DFT results

Q: What does r²SCAN+rVV10 shifted to the HSE06 gap give for LaBa2RbTe4 (P2/m)?
A: The RI (long-wavelength limit) is 2.43, the optical dielectric constant is 5.92, the 589 nm refractive index is 2.76, the Δn (long-wavelength limit) is 0.106, the refractive-index anisotropy at 589 nm is 0.225 and the photon energy at which the direct absorption coefficient reaches 1 μm⁻¹ is 2.38 eV.

Q: What does DFT (r2SCAN) give for AgMg2La3 (P4/mmm)?
A: The nearest-neighbour La–Ag distance is 3.32 Å and the nearest-neighbour La–Mg distance is 3.41 Å.

Task: estimate the r²SCAN+rVV10 result for Y2HoK3Se6 (C2/m).
Answer: effective mass of holes in the a direction 0.51 m₀, m*_h,b 0.51 m₀ and hole effective mass perpendicular to the ab plane 3.0 m₀

Q: What does DFT (r2SCAN) give for HfLi2K2S4 (C2/m)?
A: The m_e* is 0.58 m₀.

As measured, SnCs2IBr5 (alloy, Fm-3m) has a band gap of 2.36 eV (film, optical absorption edge).
Q: What does r²SCAN+rVV10 give for SnCs2IBr5 (I4mm)?
A: The theoretical smallest same-k valence-to-conduction gap with SOC is 0.98 eV.

Q: What does DFT (r2SCAN) give for SnGaIn5 (Imma)?
A: The ε′(633 nm) is -41 and the imaginary permittivity ε″ at 633 nm is 18.

Task: estimate the DFT (r2SCAN) result for Y2AuZn3Al4 (P-4m2).
Answer: Al 3p orbital occupancy per atom 2.7 and barycentre of the filled part of the Al 3p band referenced to the Fermi energy -3.17 eV

Task: estimate the r²SCAN+rVV10 result for Ba2SrB2S6 (C2/m).
Answer: m*_h,b 0.47 m₀, valence-band hole effective mass at an angle of 2° to a 1.0 m₀ and hole effective mass at 2° from the c* axis 9.2 m₀